DFT results

tetragonal Pb₃HgTe₄ (space group P4/mmm), at 6 GPa by hybrid DFT (HSE06) (remark: doubtful: the average over energy may be far from the value at the Fermi level itself, and can even change the other way) => electronic DOS in a window of about ±0.2 eV centered on the Fermi energy 0.197 states/eV per atom
tetragonal K₂SnCl₄I₂ (space group I4/mmm), on the lattice of Rb2SnCl4I2 by hybrid DFT (HSE06) => computed band gap 2.4 eV
tetragonal HoCoC (space group P4₂/mmc), at 5 GPa by DFT (PBEsol) => relative volume change -3.407 %
orthorhombic SrSnS₂ (space group Pmc2₁) by DFT (PBEsol) => mean atomic volume 26 Å3/atom
monoclinic double perovskite Sr₂CrSbO₆ (space group C2/m), spins up-up-down by DFT (PBEsol) => maximum site-projected spin moment 2.699 μ_B, ΔE relative to the FM-initialised state 14.23 meV per Cr atom; vs experiment: Sr2CrSbO6 (P-1): ordered moment = 2.368 μB (for Cr, 2 K, neutron powder diffraction)
BaLa2Hg4 (space group Immm) by hybrid DFT (HSE06) => electronic DOS in a window of about ±0.2 eV centered on the Fermi energy 0.775 states/eV per atom
tetragonal Mg₄Se₂STe (space group I4̄2m) by DFT (PBEsol) => mean atomic volume 27 Å3/atom
triclinic Ga₂TeSe₂ (space group P1) by hybrid DFT (HSE06) => computed band gap 2.0 eV
monoclinic TaMnAu₆ (space group C2/m) by DFT (r2SCAN) => longitudinal sound speed in the polycrystalline material 3.543 km s⁻¹, polycrystalline shear wave velocity 1.506 km s⁻¹, Debye characteristic temperature from elastic data 196.6 K
trigonal Pb₃SSeTe (space group P3m1) by MACE-MPA-0 (machine-learned potential) => E_form -0.5 eV atom⁻¹
monoclinic Ga₅Sb₃As₂ (space group C2) by DFT (PBEsol) => energy at which optical absorption first reaches 10 per micrometre 1.444 eV, optical reflectivity at a wavelength of 589 nm 43.89 %, index of refraction n for 589 nm light 4.013, k (589 nm) 1.865, index of refraction n for 193 nm light 0.819, k (193 nm) 2.358
orthorhombic Y₈C₂BiPb₃ (space group Amm2), -0.8% biaxial strain in the (001) plane by PET-MAD-S 1.6 (machine-learned potential) => ΔE vs. the undeformed cell 1.706 meV per atom, mean in-plane stress σ∥ (positive = tensile) -1.280 GPa